Task: estimate the HSE06 result for SnO2 (tin oxide) (space group Pnma) (in the unit cell of PbO2).
Answer: calculated direct gap Eg,dir 2.008 eV
Experiment gives unstrained SnO2 (tetragonal, P42/mnm) a band gap of 3.54 eV (300 K).

Task: estimate the HSE06 result for SrMoTeO6 (space group P312) (in the unit cell of SrMnTeO6).
Answer: calculated band gap Eg 1.43 eV

Q: What does PBEsol give for Sr2MoO4 (strontium molybdenum oxide) (space group I4/mmm) (in the unit cell of Sr2VO4)?
A: The calculated band gap Eg is 0.00 eV.
In experiments on unstrained Sr2MoO4 (I4/mmm), the band gap is 0 eV (a metal, no gap).

Q: What does HSE06 give for ordered ZrPtS3.5Se0.5 (space group Cm) (at a pressure of 4 GPa)?
A: The calculated direct gap Eg,dir is 1.654 eV.

Task: estimate the PBEsol result for intermetallic YMn3In9 (space group C2/m).
Answer: calculated band gap Eg 0.00 eV

Task: estimate the PBEsol+D3(BJ) result for Cu3BiSe4 (copper bismuth selenide) (space group P-43m).
Answer: near-Fermi-level density of states (DOS, window half-width ≈ 0.2 eV) 0.663 states/eV per atom

Task: estimate the PBEsol result for CaInNO (space group Pca2_1).
Answer: effective mass of electrons 0.27 mₑ

Q: What does PBEsol give for intermetallic InBi (space group P4/nmm) (-3.6% isotropic strain within the (100) plane)?
A: The average volume per atom is 28.5 Å³/atom.
Measurements on unstrained InBi (P4/nmm) find a volume of 29.88 Å³/atom (diffraction).